Calculated properties

Crystal & Symmetry & System & Theory & Remark & Magnetic moment [μB per atom] & measured \\
\hline
KRbTiCl5 & Pmm2 & 2 + 2 superlattice & HSE & - & 0.12 & - \\
Ni4Ir & I4/m, tetragonal & - & MS-B86bl & - & 0.54 & - \\
GdGa2 & P6/mmm & - & r2SCAN+SOC & - & 2.42 & - \\
TiNbCo4 & F-43m & 1 + 1 superlattice & GGA-PBEsol & - & 0.20 & - \\
MoCo4Pt & F-43m & - & r2SCAN+rVV10 & doubtful & 1.06 & - \\
Ga4WCrTi4 & P4/m, tetragonal & - & LDA & - & 0.22 & - \\
Fe2WMoTa4 & P4/mmm, tetragonal & SL with (m, n) = (1, 1) & HSE & - & 0.29 & - \\
MnFeCo6Ga4 & Cmmm & 2 + 2 superlattice & r²SCAN & - & 0.94 & - \\
MnNiAl2 & P4/mmm & - & LAK & - & 0.80 & Ni0.5Mn0.5Al (alloy, Pm-3m): saturation moment per atom = 0.385 μB (4 K, vibrating sample magnetometry) \\
Ni4PdCoFe2 & P4/mmm, tetragonal & SL with (m, n) = (1, 1) & GGA-PBEsol & - & 1.27 & - \\
Ce2Se2BrCl & P-4m2, tetragonal & SL with (m, n) = (1, 1) & WC & - & 0.32 & - \\
ZnEuGe & P63/mmc, hexagonal & - & GGA-PBEsol & - & 2.33 & saturation moment per atom = 2.333 μB (hexagonal ZrBeSi-type, single crystal, in a saturating field, 1.8 K, SQUID magnetometry) \\
Fe4Pt6CoNi & P4/mmm & 1 + 1 superlattice & v2-sregTM & - & 1.40 & - \\
GaCo3Sc2Zr2 & P4mm, tetragonal & SL with (m, n) = (2, 2) & PBEsol+SOC & - & 0.21 & - \\
Co2Rh2RuAg & Pmm2, orthorhombic & SL with (m, n) = (1, 1) & GGA-PBEsol & - & 0.71 & - \\
L21 Co2MnGe & - & - & WC & - & 1.25 & saturation moment per atom = 1.232 μB \\
FeCu3S4 & P-43m, cubic & - & HISS & - & 0.38 & - \\
CdMnSe2 & P-3m1, trigonal & SL with (m, n) = (1, 1) & r²SCAN & - & 1.25 & - \\
CrCuTe2 & R-3m, rhombohedral & - & SCAN & - & 0.75 & - \\
VFeNi2 & P4/mmm & - & GGA-PBEsol & doubtful & 0.22 & - \\
NiCoSi2 & P21/m, monoclinic & SL with (m, n) = (2, 2) & HSE & - & 0.16 & - \\
FeVNb & P4/mmm, tetragonal & SL with (m, n) = (1, 1) & v2-sregTM & doubtful & 0.15 & - \\
Cu4MoNbTi6 & Pmmm, orthorhombic & SL with (m, n) = (2, 2) & HSE & - & 0.31 & - \\
Ni3CoFe & R3m, rhombohedral & - & r²SCAN & - & 1.34 & - \\